Simulation summary

[r2SCAN meta-GGA] orthorhombic ordered TiGe₀.₅Si₁.₅ (#59): bulk modulus K = 130 GPa
[r2SCAN meta-GGA] Sc2GeO5 (C2/c): bulk modulus K = 154 GPa
[r2SCAN meta-GGA] triclinic CrCu₃P₁₂Si₈ (#1): bulk modulus K = 101 GPa
[r2SCAN+rVV10] La3GaO (Pm-3m): bulk modulus K = 75 GPa
[r2SCAN meta-GGA] trigonal Ba₃O₉Sc₂W (#164): bulk modulus K = 143 GPa
[r2SCAN meta-GGA] cubic NbRh₇ (#225): bulk modulus K = 275 GPa
[r2SCAN meta-GGA] orthorhombic Dy₂Ir₂Li (#71): bulk modulus K = 98 GPa
[r2SCAN+U] monoclinic F₈NiY₂ (#12): bulk modulus K = 97 GPa
[r2SCAN meta-GGA] monoclinic PbS₄Tl₂Zr (#15): bulk modulus K = 44 GPa
[r2SCAN+rVV10] orthorhombic Y₂Zn₃ (#71): bulk modulus K = 72 GPa
[r2SCAN meta-GGA] TaMnAl (Imma): bulk modulus K = 149 GPa
[r2SCAN meta-GGA] orthorhombic Ca₃Ge₂Ir₂ (#57): bulk modulus K = 80 GPa
[r2SCAN meta-GGA] orthorhombic Co₄Ga₉Ti₁₁ (#65): bulk modulus K = 139 GPa
[r2SCAN+U] Sr3FeTiO7 (I4mm): bulk modulus K = 146 GPa
[r2SCAN meta-GGA] triclinic FeO₄₈Pb₁₆Zr₁₅ (#1): bulk modulus K = 86 GPa
[r2SCAN meta-GGA] monoclinic ordered Ta₂.₅Nb₂.₅W (#12): bulk modulus K = 207 GPa
[r2SCAN meta-GGA] orthorhombic Ag₃Ca₂ (#64): bulk modulus K = 49 GPa
[r2SCAN+rVV10] rhombohedral BaBi₂Na₄ (#166): bulk modulus K = 23 GPa
[r2SCAN meta-GGA] orthorhombic Mg₃N₄W (#31): bulk modulus K = 130 GPa
[r2SCAN+rVV10] monoclinic Na₃Sb₃Sn (#14): bulk modulus K = 14 GPa
[r2SCAN meta-GGA] cubic Cu₄DyPd (#216): bulk modulus K = 135 GPa
[r2SCAN meta-GGA] CuCdAlTe3 (Cm): bulk modulus K = 49 GPa
[r2SCAN meta-GGA] tetragonal IrNi₃ (#139): bulk modulus K = 243 GPa
[r2SCAN meta-GGA] gadolinium zirconate pyrochlore: bulk modulus K = 177 GPa; vs experiment: bulk modulus = 156 GPa (powder)
[r2SCAN+rVV10] Hg2In2Te (R-3m): bulk modulus K = 36 GPa
[r2SCAN meta-GGA] rhombohedral Pd₂Te₃ (#166): bulk modulus K = 56 GPa
[r2SCAN meta-GGA] CuPdS2 (C2/m): bulk modulus K = 63 GPa
[r2SCAN+U] triclinic Ca₈Co₇La₈MnNb₈O₄₈ (#1): bulk modulus K = 157 GPa
[r2SCAN+rVV10] rhombohedral Cd₃InY₄ (#166): bulk modulus K = 65 GPa
[r2SCAN meta-GGA] trigonal LiRh₃Sc₂ (#164): bulk modulus K = 133 GPa
[r2SCAN+rVV10] Cs4MgCl6 (R-3c): bulk modulus K = 18 GPa
[r2SCAN meta-GGA] rhombohedral AlNi₄Sc₃ (#166): bulk modulus K = 128 GPa